How well do first-principles methods describe Na2ZnSi2O6 (C2/c)?

Volume: calculated: DFT-r2SCAN 13.14 Å³/atom | lab: 12.91 Å³/atom (293 K, diffraction)